Simulation summary

Co3NiPt4 (Im-3m) by DFT (PBE) => mean atomic volume 13.7 Å3/atom
Zn6SSe4Te (P3m1) by PET-OMat-S (machine-learned potential) => mean atomic volume 24.0 Å3/atom
marcasite iron disulphide by PET-OMat-S (machine-learned potential) => mean atomic volume 13.6 Å3/atom [measured: volume 13.61 Å³/atom (diffraction)]
W2Mo2Se7Te (Pm) by PET-OMAD-S+D3(BJ) (machine-learned potential) => mean atomic volume 19.3 Å3/atom
Si4GeC3 (P-43m), +2% biaxial strain in the (001) plane by DFT (PBEsol) => mean atomic volume 13.0 Å3/atom
zinc-blende hafnium monocarbide (F-43m), -1.2% uniaxial strain along [111] by SevenNet-l3i5+D3(BJ) (machine-learned potential) => mean atomic volume 15.7 Å3/atom
Na2GeO2 (P212121) by SevenNet-l3i5+D3(BJ) (machine-learned potential) => mean atomic volume 14.6 Å3/atom
diamond cubic elemental silicon (Fd-3m) by DFT (LDA) => mean atomic volume 19.8 Å3/atom [measured: volume 20.02 Å³/atom (300 K, diffraction)]